DFT results

Q: What does evGW0@r2SCAN give for a vanadium atom occupying a Zr lattice site in Zr2N2O (space group Immm, no. 71) (ε_biaxial = +3%, strain plane (100) in the ordered-cell basis, V doping level 25%)?
A: The calculated energy gap between occupied and unoccupied states is 1.509 eV.

Task: estimate the MACE-MPA-0 (machine-learned potential) result for a Zr atom occupying a Hf lattice site (12-fold site) in Hf6GeAs2 (space group P31m, no. 157) (1 out of 18).
Answer: energy of substitution -0.16 eV

Q: What does optPBE-vdW give for a neutral Ta interstitial in La2TaN3O (space group Immm, no. 71) (35-atom simulation cell, with respect to the elemental phases) (remark: doubtful: it includes the strain energy of another functional's geometry)?
A: The defect formation energy is 4.24 eV.

Q: What does SevenNet-0 (machine-learned potential) give for BaAu3Ge (space group P4/nmm, no. 129) (remark: doubtful: it relaxed to a cell whose proportions differ from the given one's by over 8%)?
A: The formation energy per atom is -0.57 eV per atom.

Task: estimate the SevenNet-l3i5 (machine-learned potential) result for a Ti atom occupying a Ge lattice site in A15 triniobium germanide (1 out of 8).
Answer: energy of substitution 1.11 eV

Q: What does r2SCAN+SOC give for IrRhAl2 (110) (space group Fm-3m, no. 225) (4.2-Å-thick slab)?
A: The E_vac − E_F is 4.96 eV.

Task: estimate the AM05 result for Mg2ScZrAu2Ag2 (space group P-4m2, no. 115).
Answer: DOS near E_F (about ±0.4 eV) 0.556 states/eV per atom

Task: estimate the DFT (PBEsol) result for an Y atom occupying a Ca lattice site (7-fold site) in calcium digermanide (CaGe2) (space group P-3m1, no. 164) (1 out of 12).
Answer: DOS near E_F (about ±0.4 eV) 0.280 states/eV per atom

Task: estimate the r2SCAN+D3(BJ) result for a Ge atom occupying an In lattice site (site 4 of 8) in ordered InTe0.25Se0.5S0.25 (space group Pm, no. 6) (1 out of 16).
Answer: energy of substitution 1.84 eV

Q: What does AM05 give for Ca3Ag2Ga (space group P4/mmm, no. 123)?
A: The DOS near E_F (about ±0.4 eV) is 0.593 states/eV per atom.

Task: estimate the HSE06 hybrid DFT result for a Sc atom occupying a Zr lattice site (site 2 of 2) in Hf2Zr3CrN6 (space group P-3m1, no. 164) (1 out of 9).
Answer: maximum local spin moment 2.223 μ_B

Q: What does DFT (PBEsol) give for Ta4Nb3 (space group P6/mmm, no. 191)?
A: The calculated E_g is 0.00 eV.

Task: estimate the r2SCAN+D3(BJ)-ATM result for Li2BaGeO4 (100) (space group I-42m, no. 121) (13.4-Å-thick slab).
Answer: ionization potential 6.05 eV

Task: estimate the r2SCAN meta-GGA result for a Mn atom occupying a Ge lattice site in Hf3Ge2 (space group P4/mbm, no. 127) (1 out of 12).
Answer: unit cell dimension a 7.141 Å, unit-cell parameter c 3.684 Å, average distance from the dopant site to its 9 nearest neighbors 2.777 Å and relative change in volume per atom 0.185 %

Task: estimate the MACE-MPA-0 (machine-learned potential) result for MgYSn2 (100) (space group I4/mmm, no. 139) (9.0-Å-thick slab).
Answer: surface energy 0.62 J/m2

Task: estimate the DFT (PBEsol) result for YNiCuZn (11-20) (space group R3m, no. 160) (8.3-Å-thick slab).
Answer: surface energy 1.53 J/m2

Q: What does HSE06+D3(BJ) give for the neutral W vacancy (site 2 of 2) in W2VReS8 (space group Pmm2, no. 25) (24-atom simulation cell, with respect to the elemental phases) (remark: doubtful: it includes the strain energy of another functional's geometry)?
A: The defect formation energy is 7.60 eV.

Q: What does HSE06 hybrid DFT give for Mn3Pt (311) (space group Pm-3m, no. 221) (6.5-Å-thick slab) (remark: doubtful: the result may owe much to the strain of another method's geometry)?
A: The DOS near E_F (about ±0.2 eV) is 0.329 states/eV per atom, the DOS spin polarization near E_F is -21.32 % and the maximum local spin moment is 4.388 μ_B.

Task: estimate the DFT (PBEsol) result for TiPt7 (100) (space group I4/mmm, no. 139) (9.7-Å-thick slab).
Answer: DOS near E_F (about ±0.2 eV) 0.870 states/eV per atom

Task: estimate the DFT (PBEsol) result for Ta5W2CN6 (space group P3m1, no. 156).
Answer: DOS near E_F (about ±0.4 eV) 0.303 states/eV per atom, Voigt–Reuss–Hill shear modulus 202.5 GPa, VRH Young's modulus 512.4 GPa, single-crystal elastic constant C11 638.3 GPa, single-crystal elastic constant C12 212.8 GPa and single-crystal elastic constant C13 194.3 GPa

Task: estimate the PBEsol+DMFT result for titanium trisulphide (TiS3) (space group Cmcm, no. 63).
Answer: highest long-lived on-site d-electron moment in the paramagnetic (PM) phase 0.000 μ_B and highest instantaneous on-site magnetic moment of the d electrons 1.487 μ_B

Task: estimate the DFT (PBEsol) result for the (010) surface of LaPdCuSn2 (space group P21/m) (13.4 Å film).
Answer: DOS near E_F (about ±0.2 eV) 0.573 states/eV per atom

Q: What does vdW-DF3-opt1 give for neutral Ag on the Au site in Au2Ag7InSn2 (space group Amm2, no. 38) (36-atom host supercell)?
A: The DOS near E_F (about ±0.4 eV) is 0.305 states/eV per atom.

Q: What does DFT-LDA give for SnAu (space group Pm-3m, no. 221) (remark: doubtful: it includes the strain energy of another functional's geometry)?
A: The formation energy per atom is -0.03 eV per atom.
Experimentally, SnAu (Δ, P63/mmc) has a formation enthalpy of -30.45 kJ/mol (273 K).

Q: What does r2SCAN meta-GGA give for CdHg2Te3 (space group Cc, no. 9) (remark: doubtful: the gap is so narrow that the bands may be crossed or inverted)?
A: The calculated E_g is 0.03 eV.

Q: What does HSE06 hybrid DFT give for ordered In0.5Ga0.5As (100) (space group P-4m2, no. 115) (10.4-Å-thick slab)?
A: The mean NN distance is 2.517 Å, the film thickness t from the outermost nuclear positions is 8.909 Å and the minimum nearest-neighbour distance is 2.435 Å.

Q: What does PBEsol+DMFT give for a nanosheet of VSn2Se6 (space group C2/m, no. 12) (N = 2 layers)?
A: The highest long-lived on-site d-electron moment in the paramagnetic (PM) phase is 1.173 μ_B, the highest instantaneous on-site magnetic moment of the d electrons is 2.030 μ_B and the m*/m_band is 2.082.

Q: What does r2SCAN+rVV10 give for Co4PdAl5 (space group P4/mmm)?
A: The DOS near E_F (about ±0.2 eV) is 0.302 states/eV per atom.

Task: estimate the r2SCAN meta-GGA result for ordered Cu5Hg2Al0.5Ga0.5 (space group Cmmm, no. 65) (remark: doubtful: the k-mesh, or the interpolation on it, may be too coarse).
Answer: unit cell dimension a 6.077 Å and unit-cell parameter c 5.923 Å

Task: estimate the HSE06 hybrid DFT result for a Mo atom occupying a Ti lattice site in tetragonal strontium titanium trioxide (space group I4/mcm, no. 140) (1 out of 8).
Answer: calculated largest spacing between adjacent energy levels near the Fermi level 1.733 eV, calculated energy gap between occupied and unoccupied states 0.906 eV, total spin magnetic moment of the cell 2 μ_B and maximum local spin moment 1.107 μ_B
Measurements on undoped SrTiO3 (perovskite, I4/mcm) find a band gap of 3.22 eV (single crystal, 8 K, photoluminescence).

Q: What does HISS give for Cs2BaI4 (010) (space group C2/m, no. 12) (5.1-Å-thick slab)?
A: The CBM depth below vacuum is 1.79 eV.

Q: What does SCAN0 give for a neutral O interstitial in Sc3InGaN5 (space group R3m) (40-atom cell)?
A: The calculated largest spacing between adjacent energy levels near the Fermi level is 2.740 eV and the calculated energy gap between occupied and unoccupied states is 2.740 eV.